First-principles data

## Hf2SnSiO8 (Cmm2), +1.5% (010) biaxial strain
MACE-MPA-0 (machine-learned potential) results
V/N: 11.6 Å³ per atom

## cubic perovskite barium titanate, +2% (001) biaxial strain
WC results
V/N: 13.0 Å³ per atom
expt.: unstrained BaTiO3 (Pm-3m): volume = 13.61 Å³/atom (diffraction)

## ordered Cd0.75Hg0.25Te (Pm)
PBE+D4 results
V/N: 35.3 Å³ per atom

## ZrTi2O6 (C2), -0.75% (100) biaxial strain
PBEsol results
V/N: 20.7 Å³ per atom

## GeSi5 (Pmma), uniaxial [010] strain of -2.4%
PET-MAD-S 1.6 (machine-learned potential) results
V/N: 20.3 Å³ per atom

## MgSc2S4 (Fd-3m)
PET-MAD-S 1.6 (machine-learned potential) results
V/N: 21.6 Å³ per atom
expt.: volume = 21.43 Å³/atom (diffraction)

## ScAlB2N4 (Pm), uniaxial [001] strain of -1%
SevenNet-0 (machine-learned potential) results
V/N: 8.5 Å³ per atom

## ordered In0.5Al1.5O3 (R3), +1.5% (11-20) biaxial strain
PBEsol results
V/N: 9.7 Å³ per atom

## Sc3InB2N6 (C2)
PBEsol results
V/N: 12.4 Å³ per atom

## CdZn5S6 (P3m1)
PET-OMAD-S (machine-learned potential) results
V/N: 20.1 Å³ per atom

## NiZnSn2 (P-3m1)
r²SCAN results
V/N: 19.0 Å³ per atom

## PdCoSi4 (R-3m), external pressure of 10 GPa
PBEsol results
V/N: 13.3 Å³ per atom

## ZrCr2N3 (I4/mmm)
PBEsol results
remark: not the ground state
V/N: 9.9 Å³ per atom

## ordered Ga1.5Al0.5O3 (Cm), uniaxial [010] strain of +1%
PET-OMat-S+D3(BJ) (machine-learned potential) results
V/N: 10.4 Å³ per atom

## Mg2SbI (R3m)
vdW-DF2 results
V/N: 40.2 Å³ per atom

## SnReS2Se2 (P3m1), +1% (0001) biaxial strain
PBE+D3(BJ) results
V/N: 21.2 Å³ per atom